Sc6TeS4 [C2/m]
functional: r2SCAN+rVV10
cell volume per atom: 19.7 A^3/atom

Pb3O4 [Pbam], +0.5% uniaxial strain along [100]
functional: r2SCAN+rVV10
cell volume per atom: 16.5 A^3/atom
measured: unstrained Pb3O4 (P42/mbc): volume = 18.20 Å³/atom (293 K, diffraction)

Ta2SnS4Se2 [P3m1]
functional: r2SCAN+D3(BJ)
cell volume per atom: 21.9 A^3/atom

α-Mg2V2O7, -2% uniaxial strain along [010]
functional: PBEsol
cell volume per atom: 11.6 A^3/atom
measured: unstrained Mg2V2O7 (P21/c): volume = 11.74 Å³/atom (diffraction)

CeFeGa2 [Cmcm]
functional: MS0
remark: doubtful: it relaxed to a cell whose proportions differ from the given one's by over 8%
cell volume per atom: 17.6 A^3/atom

hcp Li [P6_3/mmc]
functional: HSE03
cell volume per atom: 20.5 A^3/atom
measured: volume = 21.34 Å³/atom (78 K, diffraction)

GePb6C6Sn [R3m]
functional: MACE-MPA-0 (machine-learned potential)
cell volume per atom: 20.1 A^3/atom

Sr2IrO4 [P4/mmm], -2% biaxial strain in the (100) plane
functional: MACE-MPA-0 (machine-learned potential)
cell volume per atom: 16.3 A^3/atom
measured: unstrained Sr2IrO4 (I41/acd): volume = 13.89 Å³/atom (diffraction)

NiMo7 [P4/mmm]
functional: r2SCAN
cell volume per atom: 15.2 A^3/atom

CO2 [R-3c]
functional: rev-vdW-DF2
cell volume per atom: 14.2 A^3/atom
measured: CO2 (Pa-3): volume = 14.82 Å³/atom (150 K, diffraction)

La2Pd4P3 [I-4m2]
functional: HSE06
cell volume per atom: 18.7 A^3/atom

Pt5SSe4Te5 [P3m1]
functional: rev-vdW-DF2
cell volume per atom: 22.3 A^3/atom

TlKIn2O2 [Cm], at 6 GPa
functional: r2SCAN
cell volume per atom: 19.2 A^3/atom

AgHg2LaBi2 [P-3m1]
functional: vdW-DF-C09
cell volume per atom: 25.2 A^3/atom

SrPbW2S8 [I-4]
functional: PBEsol
cell volume per atom: 24.9 A^3/atom

LaYCu4Si4 [Cmmm]
functional: r2SCAN
cell volume per atom: 16.3 A^3/atom